Simulation summary

According to PBE+D3(BJ), ZB InP (uniaxial strain ∥ [001]: +2.4%, transverse dimensions constant) (remark: without LO-TO splitting) has a highest-frequency Γ mode without LO–TO splitting of 288 1/cm. Experimentally, InP (F-43m) has a highest zone-centre phonon of 304 cm⁻¹ (at room temperature, by Raman scattering, on a single crystal).
At the MACE-MPA-0 (machine-learned potential) level, Zr3GeO8 (space group Cmmm) (remark: without LO-TO splitting) shows a highest-frequency Γ mode without LO–TO splitting of 737 1/cm.
At the DFT-PBE level, ordered Hg0.5Zn0.5Se (space group P3m1) (remark: without LO-TO splitting) shows a highest-frequency Γ mode without LO–TO splitting of 196 1/cm.
At the DFT-PBE level, fluorite-type CoSi2 (space group Fm-3m) (remark: without LO-TO splitting) shows a highest-frequency Γ mode without LO–TO splitting of 332 1/cm.
At the PET-MAD-S 1.6 (machine-learned potential) level, HgBe5Te6 (space group Cm) (remark: without LO-TO splitting) shows a highest-frequency Γ mode without LO–TO splitting of 467 1/cm.
At the PET-OMAD-S (machine-learned potential) level, Au2 Ca3 Hg2 Sr3 (space group Amm2) (remark: without LO-TO splitting) shows a highest-frequency Γ mode without LO–TO splitting of 164 1/cm.
According to vdW-DF-cx, fluorite-type LuH2 (+1.5% (110) biaxial strain) (remark: without LO-TO splitting) has a highest-frequency Γ mode without LO–TO splitting of 1214 1/cm. Experimentally, unstrained LuH2 (Fm-3m) has a highest zone-centre phonon of 1200 cm⁻¹ (powder, Raman spectroscopy).
According to DFT-r2SCAN, C1 Ge1 Pb2 (space group P-4m2) (remark: without LO-TO splitting) has a highest-frequency Γ mode without LO–TO splitting of 431 1/cm.
According to optB88-vdW, BiGaN2 (space group R-3m) (remark: without LO-TO splitting) has a highest-frequency Γ mode without LO–TO splitting of 440 1/cm.
At the DFT-r2SCAN level, zinc-blende PbSe (remark: without LO-TO splitting) shows a highest-frequency Γ mode without LO–TO splitting of 121 1/cm. Experimentally, PbSe (NaCl type, Fm-3m) has a zone-centre TO phonon of 44 cm⁻¹ (77 K).
According to PET-OMat-S (machine-learned potential), Cd1 F1 Mg1 N1 (space group P3m1) (-1.5% (0001) biaxial strain) (remark: without LO-TO splitting) has a highest-frequency Γ mode without LO–TO splitting of 565 1/cm.
At the SevenNet-l3i5+D3(BJ) (machine-learned potential) level, La1 O6 Sc2 Y1 (space group R32) (remark: without LO-TO splitting) shows a highest-frequency Γ mode without LO–TO splitting of 682 1/cm.
At the BLYP level, half-Heusler YPdBi (remark: without LO-TO splitting) shows a highest-frequency Γ mode without LO–TO splitting of 140 1/cm.
According to DFT-PBEsol, As1 B1 P1 Tl1 (space group R3m) (remark: without LO-TO splitting) has a highest-frequency Γ mode without LO–TO splitting of 706 1/cm.
According to DFT-r2SCAN, tetragonal WSi2 (space group I4/mmm) (remark: without LO-TO splitting) has a highest-frequency Γ mode without LO–TO splitting of 452 1/cm. When WSi2 (I4/mmm) is measured, the highest zone-centre phonon is 450 cm⁻¹ (film, Raman scattering).
At the DFT-PBE level, Pt2 Si3 (space group P63/mmc) (remark: without LO-TO splitting) shows a highest-frequency Γ mode without LO–TO splitting of 333 1/cm.
According to SevenNet-0 (machine-learned potential), Mg2 O8 S1 Se1 (space group Amm2) (remark: without LO-TO splitting) has a highest-frequency Γ mode without LO–TO splitting of 1129 1/cm.
According to DFT-PBEsol, 2H-YCuO2 (space group P63/mmc) (remark: without LO-TO splitting) has a highest-frequency Γ mode without LO–TO splitting of 730 1/cm.
At the DFT-r2SCAN level, Ga2 In1 Lu1 O6 (space group P-3m1) (remark: without LO-TO splitting) shows a highest-frequency Γ mode without LO–TO splitting of 698 1/cm.
According to MACE-MPA-0 (machine-learned potential), Ge2 O8 Pb1 Si1 (space group C2) (remark: without LO-TO splitting) has a highest-frequency Γ mode without LO–TO splitting of 983 1/cm.
According to SevenNet-l3i5 (machine-learned potential), Nb1 O4 Ti1 (space group Imm2) (remark: without LO-TO splitting) has a highest-frequency Γ mode without LO–TO splitting of 646 1/cm.
At the DFT-r2SCAN level, Ba2 O6 Sc1 Ta1 (space group P4/mmm) (-3.6% (001) biaxial strain) (remark: without LO-TO splitting) shows a highest-frequency Γ mode without LO–TO splitting of 705 1/cm.
At the MACE-MPA-0 (machine-learned potential) level, Bi1 K1 O6 Sn2 (space group P4/mmm) (remark: without LO-TO splitting) shows a highest-frequency Γ mode without LO–TO splitting of 719 1/cm.
According to EAM (force field), Co1 Fe2 Pt1 (space group Cmcm) (remark: without LO-TO splitting) has a highest-frequency Γ mode without LO–TO splitting of 319 1/cm.